| Formula | Symmetry | experiment | Method | Remark | Result |
|---|---|---|---|---|---|
| AlBC | Cmcm | - | PBE | - | net magnetic moment 0.00 μB/atom |
| CrLaCaO4 | Aem2 | - | r2SCAN | - | computed band gap 2.34 eV |
| TiAlO3 | R32 | - | r2SCAN | the magnetic order is undecided | largest atomic moment 0.64 μB; magnetisation 0.00 T |
| CaLa2CoO6 | R-3 | - | r2SCAN+U | - | formation energy -2.86 eV/atom |
| delta′-dititanium nitride | I4_1/amd | Ti2N (P42/mnm): formation enthalpy -397.4 kJ/mol (handbook value quoted as experimental) | r2SCAN | - | formation energy -1.44 eV/atom |
| AlSrSbTe4 | P2_1/m | - | r2SCAN | - | formation energy -0.76 eV/atom |
| wolframite-type GaTaO4 | P2/c | - | r2SCAN+rVV10 | - | formation energy -2.75 eV/atom |
| Os9Al7 | Pm-3m | - | r2SCAN | - | formation energy -0.34 eV/atom |